W2MoS4Se2 (space group P-6m2, No. 187)
functional: HSE06+D3(BJ)
theoretical band gap: 1.36 eV

intermetallic NbNiCu2 (space group Pmmn, No. 59)
functional: HSE06
theoretical band gap: 0.00 eV

Ag3AlGa2O6 (space group C2/m), +1% uniaxial strain along [001]
functional: DD-r²SCANH
theoretical band gap: 2.79 eV

intermetallic ScAu2Zn (space group Fm-3m, No. 225)
functional: HSE06
theoretical band gap: 0.00 eV

intermetallic LuRhPtAu (space group Pmmm, No. 47)
functional: PBEsol
theoretical band gap: 0.00 eV

intermetallic Ti8NbVCo2 (space group I4/mmm, No. 139)
functional: HSEsol+SOC
theoretical band gap: 0.00 eV

zirconium titanium vanadium oxide (ZrTiV2O8) (space group P1, No. 1)
functional: HISS
theoretical band gap: 3.49 eV

alpha-NaBH4 (space group F-43m, No. 216)
functional: HSE06
theoretical band gap: 7.93 eV

lithium silver chloride (LiAgCl2) (space group I-42d, No. 122)
functional: HSE06
theoretical band gap: 4.12 eV

2H-TaSe2 (space group P63/mmc), +1.12% shear strain between [1-100] and [0001]
functional: N12
theoretical band gap: 0.00 eV
experiment: unstrained TaSe2 (P63/mmc): band gap 0 eV (a metal, no gap)

magnesium oxide (MgO) (space group Fm-3m, No. 225), +1.5% shear strain between [001] and [110]
functional: HSE06
theoretical band gap: 6.48 eV
experiment: unstrained MgO (rock salt, Fm-3m): band gap 7.83 eV

intermetallic Zr3Co4Zn (space group R-3m, No. 166)
functional: r²SCAN
theoretical band gap: 0.00 eV

ordered MgS0.5Se0.5 (space group I41/amd, No. 141), at 2 GPa
functional: PBEsol
theoretical band gap: 2.28 eV

Cs2Sb2SeTe3 (space group P1, No. 1)
functional: HSE06
theoretical band gap: 1.84 eV

Ag3PS4 (space group Pmn21)
functional: LDA
theoretical band gap: 0.92 eV
experiment: optical gap 2.43 eV (at room temperature, by diffuse reflectance)

intermetallic CaMgAu2In2 (space group P-3m1, No. 164), on the lattice of SrMgAu2In2
functional: PBEsol
theoretical band gap: 0.00 eV